DFT results

Within vdW-DF-cx, α-Al2O3 (space group R-3c) is found to have a volume of 8.6 Å³/atom. Experimentally, it has a volume of 8.47 Å³/atom (diffraction). Within vdW-DF-cx, OsO4 (space group C2/c, no. 15) is found to have a volume of 17.9 Å³/atom. When OsO4 (C2) is measured, the volume is 16.43 Å³/atom (diffraction). Rb3Ta2AsS11 (space group Cc, no. 9) was studied in BLYP (remark: it relaxed far from the starting structure), where its volume equals 31.6 Å³/atom. As measured, it has a volume of 25.67 Å³/atom (100 K, diffraction). KSi2P3 (space group C2/c) was studied in DFT-r2SCAN, where its volume equals 22.6 Å³/atom. Experimentally, it has a volume of 22.44 Å³/atom (296 K, diffraction). Within LAK, Cs3Nb2AsSe11 (space group Cc) is found to have a volume of 33.8 Å³/atom. In the lab, Cs3Nb2AsSe11 (Cc) shows a volume of 31.08 Å³/atom (diffraction). LiSrBO3 (space group P21/c, no. 14) was studied in revPBE, where its volume equals 12.6 Å³/atom. In the lab, it shows a volume of 11.64 Å³/atom (diffraction). CsSCN (space group Pnma, no. 62) was studied in SCAN, where its volume equals 26.2 Å³/atom. Measurements on CsSCN (Pnma) find a volume of 26.31 Å³/atom (diffraction). OsAl2 (space group I4/mmm) was studied in DFT-r2SCAN, where its volume equals 13.8 Å³/atom. Within r2SCAN+D4, rhombohedral B4C (space group R-3m) is found to have a volume of 7.3 Å³/atom. Within LAK, marcasite-type RuAs2 is found to have a volume of 17.6 Å³/atom. Measurements on it find a volume of 16.61 Å³/atom (diffraction). PdIn (space group Pm-3m, no. 221) was studied in MS2, where its volume equals 17.1 Å³/atom. NaTl-type LiIn was studied in vdW-DF2, where its volume equals 22.7 Å³/atom. Experiment gives it a volume of 19.53 Å³/atom (diffraction). Within r2SCAN+rVV10, Ba2BiInSe5 (space group Cmc21) is found to have a volume of 30.4 Å³/atom. In the lab, Ba2BiInSe5 (Cmc21) shows a volume of 30.29 Å³/atom (293 K, diffraction). dolerophanite (Cu2O(SO4)) was studied in BEEF-vdW, where its volume equals 12.8 Å³/atom. Experiment gives it a volume of 11.94 Å³/atom (diffraction). Na2ZnGe2S6 (space group Cc, no. 9) was studied in revPBE (remark: it relaxed far from the starting structure), where its volume equals 25.9 Å³/atom. Experiment gives it a volume of 22.68 Å³/atom (293 K, diffraction). Within RPBE, Ca2MgSi2O7 (space group P-421m) is found to have a volume of 13.7 Å³/atom. Experimentally, it has a volume of 12.82 Å³/atom (348 K, diffraction). Within DFT-PBE, MgZn2-type ScFe2 is found to have a volume of 14.0 Å³/atom. In experiments on ScFe2 (Fd-3m), the volume is 14.53 Å³/atom (diffraction). CsSnI3 (space group Pnma) was studied in r2SCAN+D4 (remark: it relaxed far from the starting structure), where its volume equals 46.4 Å³/atom. When it is measured, the volume is 43.59 Å³/atom (300 K, diffraction). CsCl-type LuPd was studied in vdW-DF3-opt2, where its volume equals 19.8 Å³/atom. Measurements on it find a volume of 19.91 Å³/atom (diffraction). Within HSE06+D3, cubic SiP2O7 (space group Pa-3, no. 205) is found to have a volume of 11.1 Å³/atom. Experiment gives SiP2O7 (P21/c) a volume of 11.01 Å³/atom (diffraction). cubic RbCaF3 was studied in vdW-DF3-opt2, where its volume equals 17.6 Å³/atom. Experimentally, it has a volume of 17.56 Å³/atom (diffraction). Within PBE+D3, orthorhombic CsPbBr3 (space group Pnma, no. 62) is found to have a volume of 40.0 Å³/atom. In experiments on it, the volume is 39.83 Å³/atom (diffraction). hexagonal CdS was studied in LAK, where its volume equals 26.5 Å³/atom. In experiments on it, the volume is 25.12 Å³/atom (diffraction). Within PBE+D3, Ba3Sr2Ti5O15 (space group C2/m, no. 12) is found to have a volume of 12.4 Å³/atom. BiTeCl (space group P63mc, no. 186) was studied in vdW-DF-cx, where its volume equals 32.5 Å³/atom. Within r2SCAN+rVV10, NaB15 (space group Imma, no. 74) is found to have a volume of 7.9 Å³/atom. Experiment gives it a volume of 7.92 Å³/atom (diffraction). spinel ZnCr2S4 (space group Fd-3m) was studied in DFT (LDA), where its volume equals 16.4 Å³/atom. Experimentally, ZnCr2S4 (Fd-3m) has a volume of 17.72 Å³/atom (diffraction). Within PET-MAD (a learned potential that was trained on r2SCAN), at its own relaxed structure and not DFT's, InCl3 (space group C2/m, no. 12) is found to have a volume of 27.7 Å³/atom. Within PET-MAD (a learned potential that was trained on r2SCAN), at its own relaxed structure and not DFT's, fluorite CdF2 (space group Fm-3m) is found to have a volume of 13.0 Å³/atom. In the lab, CdF2 (Fm-3m) shows a volume of 13.03 Å³/atom (diffraction). Li3N (space group P6/mmm, no. 191) was studied in DFT-PBEsol, where its volume equals 10.8 Å³/atom. Measurements on it find a volume of 11.36 Å³/atom (diffraction). Within DFT-PBE, C15 ScAl2 (space group Fd-3m, no. 227) is found to have a volume of 18.2 Å³/atom. Within BLYP, KEuPSe4 (space group P21/m, no. 11) is found to have a volume of 33.4 Å³/atom. In experiments on it, the volume is 29.30 Å³/atom (173 K, diffraction).